Computed values

When RuRhAl2 in P4/mmm (+1% uniaxial strain along [110]) is calculated with PBE, the computed bandgap energy is 0.00 eV.
When Cd2SeTe in P-4m2 is calculated with PBE, the computed bandgap energy is 0.39 eV.
When CTiO4 in F-43m is calculated with AM05, the computed bandgap energy is 3.52 eV.
We ran r2SCAN on GaScO3 in R32 and found that its computed bandgap energy is 4.57 eV.
We ran PBE on ordered FeS0.5Te0.25Se0.25 in P-6m2 and found that its computed bandgap energy is 0.00 eV.
When CsTiBr3 in P63/mmc (+2% biaxial strain parallel to (0001)) is calculated with PW91, the computed bandgap energy is 0.00 eV.
When wurtzite ZnTe is calculated with BLYP, the computed bandgap energy is 1.22 eV. Measurements on ZnTe (P63mc) find a band gap of 2.3 eV (nanostructure, micro-photoluminescence of single nanowires at room temperature).
We ran PBE+D3(BJ) on NbWS2Te2 in P-6m2 ([11-20]–[1-100] shear strain: +3.6%) and found that its computed bandgap energy is 0.00 eV.